First-principles data

| crystal | symmetry | system | functional | remark | result | measured |
|---|---|---|---|---|---|---|
| rhombohedral InScZnO₄ | R3m, rhombohedral | neutral F interstitial (Fᵢ), 28-atom cell | HSE | - | theoretical width of the largest electronic gap close to E_F 3.236 eV; theoretical gap between the highest occupied and lowest unoccupied levels 0.000 eV | - |
| monoclinic ordered Hf₁.₅Zr₁.₅N₂O₃ | Cm, monoclinic | neutral Zr vacancy (V_Zr) (site 3 of 3), 32-atom cell | HSE | - | theoretical width of the largest electronic gap close to E_F 1.668 eV; theoretical gap between the highest occupied and lowest unoccupied levels 1.142 eV; total spin moment per cell 4 μB; maximum atom-resolved spin moment 1.163 μB | - |
| monoclinic ordered ZrS₀.₅Se₁.₅ | Cm, monoclinic | - | LDA | - | theoretical width of the largest electronic gap close to E_F 0.339 eV; theoretical gap between the highest occupied and lowest unoccupied levels 0.339 eV | - |
| rhombohedral La₂TiBiO₆ | R3, rhombohedral | substitutional Zr impurity at the Ti site (Zr_Ti), 1 in 4 | RPBE | - | theoretical width of the largest electronic gap close to E_F 1.503 eV; theoretical gap between the highest occupied and lowest unoccupied levels 0.615 eV | - |
| monoclinic Li₃PS₂Se₂ | C2, monoclinic | - | GGA-PBEsol | - | theoretical width of the largest electronic gap close to E_F 2.272 eV; theoretical gap between the highest occupied and lowest unoccupied levels 2.272 eV | - |
| β-lithium arsenate | - | neutral O vacancy (V_O) (site 3 of 3), 32-atom cell | GGA-PBE | - | theoretical width of the largest electronic gap close to E_F 3.644 eV; theoretical gap between the highest occupied and lowest unoccupied levels 3.644 eV | - |
| Mg5ZnSe6 | Cmmm | - | GGA-PBE | - | theoretical width of the largest electronic gap close to E_F 0.618 eV; theoretical gap between the highest occupied and lowest unoccupied levels 0.618 eV | - |
| MgAl2SiO6 | P-3m1 | In substituting for Mg, 1 in 4 | PBE+D3(BJ) | - | theoretical width of the largest electronic gap close to E_F 2.835 eV; theoretical gap between the highest occupied and lowest unoccupied levels 0.000 eV | - |
| bulk Janus 3R-MoSSe | - | substitutional Sb impurity at the Se site (Sb_Se), 14.3% Sb | vdW-DF-cx | - | theoretical width of the largest electronic gap close to E_F 0.518 eV; theoretical gap between the highest occupied and lowest unoccupied levels 0.000 eV | MoSSe (Janus 1H monolayer, P3m1): optical gap = 1.75 eV (monolayer, 77 K, photoluminescence) |
| monoclinic ScGa₂AlO₆ | Cm, monoclinic | neutral Ga vacancy (V_Ga) (site 1 of 2), 30-atom cell | GGA-PBEsol | doubtful | theoretical width of the largest electronic gap close to E_F 3.175 eV | - |
| HfZrO4 | Pc | La substituting for Zr, 1 in 4 | LDA | - | theoretical width of the largest electronic gap close to E_F 3.771 eV; theoretical gap between the highest occupied and lowest unoccupied levels 0.133 eV | - |
| Sn4S5Se3 | Cm | neutral S-on-Se antisite (site 2 of 2), 24-atom cell | PBE+D3(BJ) | - | theoretical width of the largest electronic gap close to E_F 0.537 eV; theoretical gap between the highest occupied and lowest unoccupied levels 0.537 eV | undoped SnS1.25Se0.75 (alloy, P-3m1): optical gap = 1.71 eV (300 K, piezoreflectance) |
| tin dioxide (SnO₂) | - | isolated sheet | HSE | - | theoretical width of the largest electronic gap close to E_F 4.186 eV; theoretical gap between the highest occupied and lowest unoccupied levels 4.186 eV | - |
| rhombohedral CdZn₂O₃ | R3, rhombohedral | - | HSE03 | - | theoretical width of the largest electronic gap close to E_F 1.529 eV; theoretical gap between the highest occupied and lowest unoccupied levels 1.529 eV | - |
| Mg2SnS3 | Immm | neutral Sn vacancy, 30-atom cell | revTPSS | - | theoretical width of the largest electronic gap close to E_F 1.246 eV; theoretical gap between the highest occupied and lowest unoccupied levels 0.207 eV | - |
| tetragonal MgRh₂O₄ | I4₁/amd, tetragonal | substitutional Ir impurity at the Rh site (Ir_Rh), 1 in 8 | vdW-DF-cx | - | theoretical width of the largest electronic gap close to E_F 0.764 eV; theoretical gap between the highest occupied and lowest unoccupied levels 0.764 eV | - |
| monoclinic Ge₃TiO₈ | C2/m, monoclinic | substitutional Bi impurity at the Ge site (Bi_Ge) (site 1 of 2), 11.1% Bi | PBE0 | doubtful: a missing or small moment may come from starting with too little spin, or none | theoretical width of the largest electronic gap close to E_F 1.751 eV; theoretical gap between the highest occupied and lowest unoccupied levels 0.000 eV; total spin moment per cell 0.000 μB; maximum atom-resolved spin moment 0.000 μB | - |
| trigonal ordered ZrS₁.₅Se₀.₅ | P3m1, trigonal | neutral Se on the S site (Se_S) (site 1 of 3), 24-atom cell | rSCAN | - | theoretical width of the largest electronic gap close to E_F 0.628 eV; theoretical gap between the highest occupied and lowest unoccupied levels 0.628 eV | - |
| cubic ordered InAs₀.₂₅P₀.₇₅ | P4̄3m, cubic | substitutional Se impurity at the As site (Se_As), 1 in 4 | r²SCAN | - | theoretical width of the largest electronic gap close to E_F 0.701 eV; theoretical gap between the highest occupied and lowest unoccupied levels 0.000 eV | - |
| BaSrTi2O6 | P4mm | Zr substituting for Ti (6-fold site), 1 in 6 | GGA-PBE | - | theoretical width of the largest electronic gap close to E_F 1.901 eV; theoretical gap between the highest occupied and lowest unoccupied levels 1.901 eV | BaSrTi2O6 (alloy, Pm-3m): band gap = 3.46 eV (film, optical absorption edge) |
| hexagonal dipotassium disulfide (KS) | P6̄2m, hexagonal | substitutional Br impurity at the S site (Br_S) (site 2 of 2), 16.7% Br | PBE0 | doubtful: the run may have ended in a false, metastable or unconverged electronic or spin state | theoretical width of the largest electronic gap close to E_F 0.853 eV; theoretical gap between the highest occupied and lowest unoccupied levels 0.000 eV; total spin moment per cell 0.000 μB; maximum atom-resolved spin moment 0.000 μB | - |
| cubic lithium antimonide | - | substitutional Pb impurity at the Li site (Pb_Li) (next to 8 Li), 4.17% Pb | GGA-PBE | - | theoretical width of the largest electronic gap close to E_F 0.661 eV; theoretical gap between the highest occupied and lowest unoccupied levels 0.000 eV | undoped Li3Sb (β, Fm-3m): band gap = 1.25 eV |
| rhombohedral Cd₂Al₃CrS₈ | R3̄m, rhombohedral | neutral N interstitial (Nᵢ), 28-atom cell | r²SCAN | - | theoretical width of the largest electronic gap close to E_F 1.248 eV; theoretical gap between the highest occupied and lowest unoccupied levels 1.248 eV | - |
| tetragonal PTO | P4mm, tetragonal | neutral Ti self-interstitial (Tiᵢ), 30-atom cell | GGA-PBE | - | theoretical width of the largest electronic gap close to E_F 1.497 eV; theoretical gap between the highest occupied and lowest unoccupied levels 0.000 eV | - |
| body-centered tetragonal lithium boron nitride | - | neutral B vacancy (V_B), 24-atom cell | PBE0 | doubtful | theoretical width of the largest electronic gap close to E_F 2.525 eV | - |
| sulvanite Cu₃VS₄ | P4̄3m, cubic | substitutional Ti impurity at the vanadium site (Ti_V), 1 in 4 | GGA-PBE | - | theoretical width of the largest electronic gap close to E_F 1.024 eV; theoretical gap between the highest occupied and lowest unoccupied levels 0.000 eV | undoped Cu3VS4 (P-43m): band gap = 1.55 eV (powder, optical spectroscopy) |
| trigonal GaAlNP | P3m1, trigonal | - | r2SCAN0 | - | theoretical width of the largest electronic gap close to E_F 0.872 eV; theoretical gap between the highest occupied and lowest unoccupied levels 0.872 eV | - |
| BNbO4 | I41/amd | neutral B vacancy, 36-atom cell | GGA-PBE | doubtful: the moment doesn't fit the electron count, so bands are partly filled on this k-mesh | theoretical width of the largest electronic gap close to E_F 2.376 eV; theoretical gap between the highest occupied and lowest unoccupied levels 0.000 eV | - |
| cubic ordered Ba₀.₇₅Ca₀.₂₅H₂ | Pm3̄m, cubic | - | HSE | - | theoretical width of the largest electronic gap close to E_F 1.519 eV; theoretical gap between the highest occupied and lowest unoccupied levels 1.519 eV | - |
| NaCl-type tin monoselenide | - | neutral Se vacancy (V_Se), 32-atom cell | vdW-DF-cx | - | theoretical width of the largest electronic gap close to E_F 0.211 eV; theoretical gap between the highest occupied and lowest unoccupied levels 0.211 eV | undoped SnSe (orthorhombic GeS type, Pnma): band gap = 0.9 eV |
| rhombohedral ordered CuIn₀.₅Al₀.₅O₂ | R3̄m, rhombohedral | - | RPBE | - | theoretical width of the largest electronic gap close to E_F 0.636 eV; theoretical gap between the highest occupied and lowest unoccupied levels 0.636 eV | - |
| orthorhombic ordered Sn₀.₅Ge₀.₅O₂ | Cmmm, orthorhombic | neutral Sn vacancy (V_Sn), 24-atom cell | LDA | doubtful | theoretical width of the largest electronic gap close to E_F 1.381 eV | - |